DFT results

1. TaCo2 (Fd-3m), at 6 GPa: rev-vdW-DF2 magnetic moment 0.07 μB/atom
2. rhombohedral Pt2Cu2Mn (No. 166): r²SCAN (remark: not the ground state) magnetic moment 0.81 μB/atom
3. orthorhombic Ti3NbRu3Co (No. 38): r²SCAN magnetic moment 0.21 μB/atom
4. Fe7Pd (I4/mmm): PBEsol+SOC magnetic moment 2.35 μB/atom
5. cubic cesium nickel fluoride (CsNiF3) (No. 221): AM05+U magnetic moment 0.00 μB/atom [experiment: CsNiF3 (phase not stated): saturation moment per atom = 0.12 μB (4.2 K, not the form ordering near 2.7 K)]
6. tetragonal Mn2CoGe (No. 123), (001)-plane biaxial strain: -1.5%: HSE (remark: doubtful: it relaxed to a cell whose proportions differ from the given one's by over 8%) magnetic moment 2.53 μB/atom [experiment: unstrained Mn2CoGe (F-43m): saturation moment per atom = 0.7475 μB (polycrystal, 5 K, SQUID)]
7. monoclinic Sr2MnO3 (No. 15), (001)-plane biaxial strain: +2%: GGA-PBEsol (remark: not the ground state) magnetic moment 0.83 μB/atom
8. beta-oxygen (O), +2% (0001) biaxial strain, out-of-plane dimension fixed: r²SCAN+D3(BJ) magnetic moment 1.00 μB/atom
9. rhombohedral Eu3SnZnTe5 (No. 160): vdW-DF2 magnetic moment 2.10 μB/atom
10. hexagonal CoCu7 (No. 187), lattice fixed to that of Cu7Ag: OFR2 magnetic moment 0.18 μB/atom
11. trigonal HfVSn2S8 (No. 156), (0001)-plane biaxial strain: +1%: LDA (remark: doubtful: the smearing may have much effect on the result) magnetic moment 0.09 μB/atom
12. ZrRuFeAl (F-43m): r²SCAN magnetic moment 0.22 μB/atom
13. CoPb2 (Fddd): GGA-PBEsol magnetic moment 0.10 μB/atom
14. monoclinic TiV2NbO8 (No. 10): LAK magnetic moment 0.25 μB/atom
15. orthorhombic Ca2VO3 (No. 71): r²SCAN magnetic moment 0.00 μB/atom
16. trigonal MnBi2O6 (No. 162): WC (remark: not the ground state) magnetic moment 0.30 μB/atom
17. tetragonal La2VAlO6 (No. 123): mTASK magnetic moment 0.20 μB/atom
18. tetragonal CrZn (No. 129), ↑↑↓↓ spin order: rMS-RPBEl magnetic moment 0.00 μB/atom
19. tetragonal Mn2CoAl3 (No. 123), (001)-plane biaxial strain: +3%: rSCAN (remark: doubtful) magnetic moment 0.71 μB/atom
20. orthorhombic CeAuOS (No. 67), shear strain of +1.8% between the [010] and [001] directions: OFR2 (remark: doubtful: the run may have ended in a false, metastable or unconverged electronic or spin state) magnetic moment 0.24 μB/atom
21. tetragonal HfFePd6 (No. 123), (001)-plane biaxial strain: -1.6%: PBEsol+SOC magnetic moment 0.54 μB/atom
22. Ti2Co4Al3 (P-3m1): r²SCAN+rVV10 magnetic moment 0.44 μB/atom
23. CoCr2SnO6 (R3), on the lattice of MnCr2SnO6: HSE magnetic moment 0.30 μB/atom
24. NaMnO2 (P-1): r²SCAN magnetic moment 0.00 μB/atom
25. cubic MnHg3Se4 (No. 215), FM: PBEsol+SOC magnetic moment 0.62 μB/atom
26. hexagonal USn (No. 194): PBEsol+SOC magnetic moment 1.18 μB/atom
27. MnSbS2Br (C2/m), -2% biaxial strain in the (001) plane: HSEsol magnetic moment 1.00 μB/atom
28. tetragonal CoPd4Ni2Cu (No. 99), (001)-plane biaxial strain: +2%: LDA (remark: doubtful: the k-mesh, or the interpolation on it, may be too coarse) magnetic moment 0.54 μB/atom
29. monoclinic CoPt2Ni8 (No. 12), +1% (010) biaxial strain, out-of-plane dimension fixed: HISS magnetic moment 0.92 μB/atom
30. Mn2Fe3Pt2Pd (Pmm2): r²SCAN (remark: not the ground state; doubtful: it relaxed to a cell whose proportions differ from the given one's by over 8%) magnetic moment 2.30 μB/atom
31. orthorhombic Co4RhNiAl6 (No. 44), under uniaxial strain of +0.5% in the [001] direction: HSE12s magnetic moment 0.43 μB/atom
32. hexagonal SnNi5 (No. 189): PBEsol+SOC magnetic moment 0.03 μB/atom